First-principles data

Crystal	Space group	Case	Method	Result	measured
SrZn2P2	P-3m1, no. 164	-	r²SCANh	E_form -0.86 eV/atom	-
Rb3Sb7	P63, no. 173	-	DFT (r2SCAN)	volume 47.8 Å^3/atom	-
MnTaO3F	Pc, no. 7	-	r²SCAN+U	density ρ 6.92 g/cm3; energy relative to the most stable decomposition products 27 meV/atom	-
ordered Cs3Sb0.5As0.5	R-3m, no. 166	-	r²SCAN+rVV10	E_form -0.51 eV/atom	-
dicesium telluride	Pnma, no. 62	-	r²SCAN+rVV10	volume 48.5 Å^3/atom	-
Ba2LaSc2NbO9	P-3m1, no. 164	-	derived from the RPA on formation and cohesion (on PBEsol's orbitals)	random-phase approximation (RPA) formation energy E_f normalized per O atom -5.72 eV	-
Na2Ba2GdBi3	I4cm	-	the learned potential PET-OMATPES, at its own relaxed structure and not DFT's	volume V from ML-potential-only geometry optimization 35.33 Å^3/atom; MLIP formation energy of the MLIP-relaxed structure -0.844 eV/atom; ML-potential energy above competing phases at the potential's own optimised structure 180 meV/atom	-
NbS2I2	C2/m, no. 12	-	HSEsol	calculated minimum direct band gap 2.33 eV; calculated E_gap with SO coupling 2.17 eV; density ρ 4.63 g/cm3; energy relative to the most stable decomposition products -84 meV/atom	-
Mg3Ni4O8	C2/m, no. 12	-	r²SCAN+U	calculated energy gap 1.12 eV	-
FeCoAs4	C2/m, no. 12	no spin	DFT (r2SCAN)	calculated minimum direct band gap 0.40 eV	-
Ti2MoZn	Fm-3m, no. 225	-	DFT (r2SCAN)	magnetization M 0.00 μ_B/atom	-
orthorhombic lithium magnesium nitride	-	-	r²SCANh	magnetization M 0.00 μ_B/atom	-
TmAgTe2	I41/amd	-	r²SCAN+rVV10	density ρ 7.81 g/cm3; energy relative to the most stable decomposition products 77 meV/atom	TmAgTe2 (trigonal, CuScS2 type, P3m1): density = 7.93 g/cm³ (X-ray)
Li8ZrO6	R-3	-	the RPA on the volume (on PBEsol's orbitals)	V_RPA 8.93 Å^3/atom	-
Gd2Au2Sn	P4/mbm, no. 127	-	DFT (r2SCAN)	maximum local magnetic moment 7.08 μB; saturation magnetization 0.00 T; abs(P(EF)) 0.0 %; energy change from FM to the most stable non-FM ordering -3 meV per magnetic atom	-
Ca2Ag2Pb	Immm, no. 71	-	DFT (r2SCAN)	bulk modulus B 47 GPa	-
ThRhSi	I41md	element: H	DFT (r2SCAN)	average binding energy per inserted H atom 0.39 eV	-
CrBr2	C2/m	double counting: following, kelvin: 600	PBEsol+DMFT at 600 K, paramagnetic	PM-phase electronic gap within DMFT 1.4 eV; largest long-time local moment (z component, paramagnetic DMFT) 4.0 μB; max. local √⟨m_z²⟩ (DMFT) 4.05 μB	-
Li11Co2N7	P1	-	DFT (r2SCAN)	maximum local magnetic moment 2.05 μB; saturation magnetization 0.00 T; energy change from FM to the most stable non-FM ordering -45 meV per magnetic atom	-
BaSbO2Cl	Cmcm, no. 63	-	DFT (r2SCAN)	E_form -2.33 eV/atom	-
NaNi2AlO6	Cmcm, no. 63	-	r²SCAN+rVV10	density ρ 4.00 g/cm3; atomization energy per atom 4.90 eV/atom	-
Sr3Fe3O8	Cm	double counting: following, kelvin: 600	PBEsol+DMFT at 600 K, paramagnetic	PM-phase electronic gap within DMFT 0.5 eV; largest long-time local moment (z component, paramagnetic DMFT) 4.5 μB; max. local √⟨m_z²⟩ (DMFT) 4.59 μB	-
ZnBe2N2	P63mc, no. 186	-	hybrid DFT (HSE06)	magnetization M 0.00 μ_B/atom	-
Li3MnSn2O7	C2/c, no. 15	-	r²SCAN+U	maximum local magnetic moment 3.36 μB; saturation magnetization 0.00 T; energy change from FM to the most stable non-FM ordering -5 meV per magnetic atom	-
CeNiBN	P4/nmm, no. 129	-	DFT (r2SCAN)	calculated energy gap 0.00 eV	-
ScRu2Si	Fm-3m, no. 225	-	DFT (r2SCAN)	density ρ 8.13 g/cm3; atomization energy per atom 6.03 eV/atom; DOS at EF 0.85 per eV per atom	-
ThPt2Ge2	I4/mmm, no. 139	-	DFT (r2SCAN)	E_form -0.90 eV/atom	-
Mg3HgSe4	P-43m	-	hybrid DFT (HSE06)	calculated energy gap 2.33 eV	-
LaPdAuInSn	P4/nmm	-	DFT (r2SCAN)	bulk modulus B 93 GPa	-
Mg2SiS4	Pna21	no spin	r²SCANh	volume 22.4 Å^3/atom	-
rock-salt strontium monosulfide	-	-	r²SCAN+rVV10	volume 27.2 Å^3/atom	volume = 27.14 Å³/atom (diffraction)
K2Sr2Co2O7	P-31m, no. 162	-	r²SCAN+U	maximum local magnetic moment 2.96 μB; saturation magnetization 0.00 T; energy change from FM to the most stable non-FM ordering -210.6 meV per magnetic atom	-